{"compound": "Ir₃HfH", "space_group": "P4mm", "method": "r2SCAN", "calculated band gap [eV]": 0.00}
{"compound": "Nb10C7", "space_group": "C2/m", "method": "r2SCAN", "shear modulus [GPa]": 137, "Young's modulus [GPa]": 345}
{"compound": "In3S4", "space_group": "Fd-3m", "system": "compare: mixture", "method": "RPBE", "volume in RPBE [Å³ per atom]": 25.87, "formation energy in RPBE [eV per atom]": -0.450, "experimental value": "volume = 22.02 Å³/atom (diffraction)"}
{"compound": "Ta₈CN₇", "space_group": "Fm3̄m", "method": "r2SCAN", "volume [Å³ per atom]": 10.7}
{"compound": "MnTlIBr₂", "space_group": "Pnma", "method": "HSEsol", "calculated band gap [eV]": 2.92}
{"compound": "Li2TiO3", "space_group": "Immm", "method": "HSE06", "calculated least direct gap [eV]": 4.05, "density [g/cm³]": 3.57, "energy above competing phases [meV/atom]": 22, "experimental value": "Li2TiO3 (C2/c): density = 3.42 g/cm³"}
{"compound": "TiZrCa₂Si₂O₁₀", "space_group": "P1̄", "method": "PBE0", "net moment [μB per atom]": 0.00}
{"compound": "B2 AlNi", "space_group": "Pm3̄m", "method": "PBEsol, quasi-harmonic to first order", "mean linear thermal expansion at 300 K by PBEsol [10⁻⁶/K]": 12.1, "mean linear thermal expansion from 300 to 1000 K by PBEsol [10⁻⁶/K]": 13.1, "mean Grüneisen parameter at 300 K by PBEsol": 1.93, "thermal pressure coefficient at 300 K by PBEsol [MPa/K]": 6.11, "experimental value": "linear thermal expansion coefficient = 15.3 10⁻⁶/K (mean up to 1000 C)"}